Calculated properties

1. spinel FeCr2S4 (Fd-3m): r2SCAN+rVV10 cell volume per atom 17.4 Å³ per atom [measured: volume 17.85 Å³/atom (diffraction)]
2. perovskite YMnO3: PBE+U cell volume per atom 11.7 Å³ per atom [measured: YMnO3 (P63cm): volume 12.41 Å³/atom (293 K, diffraction)]
3. tetragonal TiMnIr4Al2 (P4/mmm): r2SCAN+rVV10 cell volume per atom 13.9 Å³ per atom
4. orthorhombic CsCu2H3 (Cmcm): r2SCAN cell volume per atom 17.3 Å³ per atom
5. triclinic C2H4O3Se (P-1): r2SCAN+rVV10 cell volume per atom 10.3 Å³ per atom
6. hexagonal Pb2CdF6 (P-62m): HSE06 cell volume per atom 14.3 Å³ per atom
7. rhombohedral V2AlB6 (R-3m), without spin polarization: r2SCAN cell volume per atom 7.9 Å³ per atom
8. trigonal CaRe2O8 (P-3m1): optB86b-vdW cell volume per atom 16.3 Å³ per atom
9. K2W3Mo3Se6 (P-6): r2SCAN cell volume per atom 23.6 Å³ per atom
10. Li3OF (R3c): r2SCAN cell volume per atom 8.9 Å³ per atom
11. orthorhombic Ho2Nb2Ru7Ge6 (Fmmm), without spin polarization: PBE cell volume per atom 16.2 Å³ per atom
12. tetragonal HfV2 (I4_1/amd): r2SCAN cell volume per atom 16.8 Å³ per atom [measured: HfV2 (Fd-3m): volume 16.80 Å³/atom (diffraction)]